Calculated properties

Task: estimate the r2SCAN+SOC result for Fr4CdP2 (space group No. 166).
Answer: energy of formation -0.41 eV per atom

Task: estimate the r2SCAN result for Nb3NiO8 (space group No. 8).
Answer: volume 13.1 Å³ per atom

Q: What does DSH give for Ag2I4BrCl (space group Pm)?
A: The calculated smallest direct gap is 3.034 eV.

Task: estimate the r2SCAN result for Ga7P6Sb (space group Cm).
Answer: mean electron mass 0.29 electron masses

Q: What does PBEsol give for Sc2FeAl4Ge2 (space group No. 139)?
A: The lowest optical phonon at the zone centre (negative if imaginary) is 92.04 cm⁻¹.

Task: estimate the r2SCAN result for Sr2Ni2SnSi3 (space group No. 8) (uniaxial [100] strain of -1.5%).
Answer: volume 19.6 Å³ per atom

Task: estimate the PBEsol result for CaYPd4Si2P2 (space group No. 99) (uniaxial [110] strain of +3%).
Answer: reflectance at 589 nm 47.72 %, refractive index at 589 nm 2.645, refractive index at 193 nm 1.873 and extinction coefficient at 193 nm 1.783

Q: What does PBEsol give for Hg2GeSe4 (space group No. 121)?
A: The onset of strong absorption (10 per μm) is 1.817 eV, the reflectance at 589 nm is 38.59 %, the refractive index at 589 nm is 3.929, the extinction coefficient at 589 nm is 1.138, the refractive index at 193 nm is 1.886 and the extinction coefficient at 193 nm is 1.953.

Task: estimate the vdW-DF result for AuGaSnSe4 (space group No. 82).
Answer: hole mass (harmonic mean over directions) 0.271 m_e

Q: What does PBEsol give for Ga2Sc4N3P3 (space group P3m1)?
A: The lowest optical phonon at the zone centre (negative if imaginary) is -46.87 cm⁻¹.

Q: What does PBEsol give for Be2SnGeBi4 (space group No. 82)?
A: The calculated band gap is 0.00 eV.

Task: estimate the PET-OMAD-S+D3(BJ) (machine-learned potential) result for KCaBi (space group No. 129) (remark: without LO-TO splitting).
Answer: top optical phonon 203 cm⁻¹

Task: estimate the PET-OMat-S (machine-learned potential) result for Ni6Al (space group R-3).
Answer: energy of formation -0.10 eV per atom

Q: What does AM05 give for Sr2MnReO6 (space group No. 225) (under 8 GPa) (remark: doubtful)?
A: The density of states within about 0.2 eV of the Fermi level is 0.335 states/eV per atom, the spin polarisation near the Fermi level is -7.73 % and the largest spin moment on one atom is 2.425 μB.

Task: estimate the r2SCAN+D3(BJ) result for C10H6B2F4N4 (space group No. 12) (under 4 GPa) (remark: doubtful).
Answer: hole mass (harmonic mean over directions) 4.174 m_e

Task: estimate the MN15-L result for Mg2PbS3 (space group No. 164).
Answer: hole mass (harmonic mean over directions) 0.468 m_e

Task: estimate the HSE06 result for SnSe (space group No. 166).
Answer: calculated smallest direct gap 0.241 eV
Experimentally, SnSe (orthorhombic layered, Pnma) has a smallest direct gap of 1.06 eV (single crystal, 300 K, spectroscopic ellipsometry).

Task: estimate the r2SCAN result for PdPt5 (space group C2/m) (-0.75% uniaxial strain along [010]).
Answer: lattice constant a 12.17 Å, lattice constant b 2.759 Å, lattice constant c 5.584 Å, density 19.67 g/cm³, mean distance to the nearest neighbour 2.759 Å and shortest distance from Pt to its first shell of neighbours 2.759 Å

Q: What does r2SCAN give for In3Ga4AlAs8 (space group Pm) (+2% biaxial strain in the (010) plane)?
A: The energy relative to the unstrained cell is 8.310 meV/atom and the mean in-plane stress, positive in tension is 2.660 GPa.

Task: estimate the LDA result for PuS (space group No. 194) (starting prototype: NiAs) (remark: doubtful: it includes the strain energy of another functional's geometry).
Answer: energy of formation -1.69 eV per atom
Measurements on PuS (Fm-3m) find a formation enthalpy of -105 kcal/mol (298 K).

Task: estimate the BEEF-vdW result for PtPdNi6Si4 (space group No. 6).
Answer: density of states within about 0.4 eV of the Fermi level 0.352 states/eV per atom

Q: What does HISS give for V6NiP (space group No. 143)?
A: The calculated band gap is 0.00 eV.

Task: estimate the PBEsol result for BaScO6I (space group No. 149).
Answer: volume 15.6 Å³ per atom

Q: What does r2SCAN give for rhombohedral BiFeO3 ((11-20) plane strained biaxially by +1%) (remark: doubtful)?
A: The hole mass (harmonic mean over directions) is 1.664 m_e.